Computed values

1. Cd<sub>2</sub>P<sub>2</sub>O<sub>7</sub> (space group C2/m), P = 3 GPa: HSE06@PBE calculated smallest direct gap 5.666 eV
2. ZrSi<sub>3</sub>C<sub>4</sub> (space group P3m1): DFT (PBEsol) calculated smallest direct gap 1.170 eV
3. CoPd (space group C2/m), -1% biaxial strain in the (100) plane: MEAM (force field) energy relative to the unstrained cell 4.579 meV/atom, mean in-plane stress, positive in tension -5.844 GPa
4. WMoN<sub>2</sub> (space group P3m1), -0.5% (10-10) biaxial strain: PET-OMAD-S (machine-learned potential) energy relative to the unstrained cell 0.917 meV/atom, mean in-plane stress, positive in tension -3.090 GPa
5. KGdSn2O6 (space group P4/mmm): WC magnetic moment 0.70 μB per atom
6. Ge4Se3Te (space group Pm), -1% biaxial strain in the (001) plane: vdW-DF-cx energy relative to the unstrained cell 1.791 meV/atom, mean in-plane stress, positive in tension -1.099 GPa
7. HfPbSe2Te2, sheet: DFT (PBE) density of states within about 0.2 eV of the Fermi level 0.399 states/eV per atom
8. orthorhombic BaTiO<sub>3</sub>: GW (G₀W₀@PBE) calculated smallest direct gap 3.927 eV; vs observed: BaTiO3 (P4mm): smallest direct gap = 3.05 eV (298 K, optical absorption)
9. GeSi2N4 (space group Pm), +1.5% uniaxial strain along [100]: DFT (PBEsol) hole mass (harmonic mean over directions) 1.176 m_e, energy relative to the unstrained cell 1.996 meV/atom, uniaxial stress, positive in tension 3.996 GPa
10. BaAl2HfO6 (space group P4/mmm): r2SCAN meta-GGA electron effective mass 0.58 electron masses
11. GaP (space group R-3m): PBE+D3(BJ) electron effective mass 0.26 electron masses; vs observed: GaP (F-43m): electron mass = 0.35 m_e (298 K)
12. Bi<sub>3</sub>Se<sub>4</sub> (space group R-3m), [1-100] axis strained uniaxially by +1.6%: PBE+D3(BJ) (remark: doubtful) energy relative to the unstrained cell -0.388 meV/atom
13. InGa<sub>3</sub>Al<sub>2</sub>P<sub>6</sub> (space group R3): PET-MAD-S 1.6+D3(BJ) (machine-learned potential) bulk modulus 80 GPa
14. In<sub>4</sub>P<sub>2</sub>NSb (space group Cm): PET-MAD-S 1.6 (machine-learned potential) formation energy -0.15 eV per atom
15. CdZnO2 (space group R3m): r2SCAN meta-GGA lattice constant a 3.362 Å, lattice constant c 34.04 Å, density 6.272 g/cm³, mean distance to the nearest neighbour 2.036 Å
16. YZn<sub>3</sub>PAs<sub>2</sub> (space group P-6m2), +2.25% biaxial strain parallel to (11-20), zero out-of-plane strain: DFT-LDA mean distance to the nearest neighbour 2.404 Å, shortest distance from Zn to its first shell of neighbours 2.306 Å, longest distance from Zn to its first shell of neighbours 2.635 Å
17. zinc-blende CdTe: DFT (PBEsol) volume 34.2 Å³ per atom; vs observed: volume = 34.01 Å³/atom (diffraction)
18. CaCuV<sub>4</sub>O<sub>12</sub> (space group P-1): DFT-LDA largest spin moment on one atom 0.000 μB
19. Fe3Li3Se4 (space group Cm), on the lattice of Fe3Cu3Se4: DFT (PBE) density of states within about 0.2 eV of the Fermi level 0.743 states/eV per atom, spin polarisation near the Fermi level -27.66 %, largest spin moment on one atom 2.515 μB
20. cubic Mg<sub>2</sub>Sn: vdW-DF-C09 (remark: without LO-TO splitting) highest zone-center phonon 250 cm⁻¹; vs observed: highest zone-centre phonon = 221 cm⁻¹ (antifluorite, ceramic, 300 K, Raman spectroscopy)
21. orthorhombic tridymite (SiO<sub>2</sub>) (space group C222<sub>1</sub>): rigid-ion Morse (force field) volume 15.2 Å³ per atom; vs observed: volume = 15.08 Å³/atom (diffraction)
22. TaNi3GeSi3 (space group Pm): DFT (PBE) volume 13.7 Å³ per atom
23. rock-salt AlN: DFT (PBE) volume 8.5 Å³ per atom; vs observed: AlN (P63mc): volume = 10.43 Å³/atom (diffraction)
24. Ta<sub>4</sub>Co<sub>7</sub>Ag (space group C2/m): DFT (PBEsol) density of states within about 0.4 eV of the Fermi level 1.333 states/eV per atom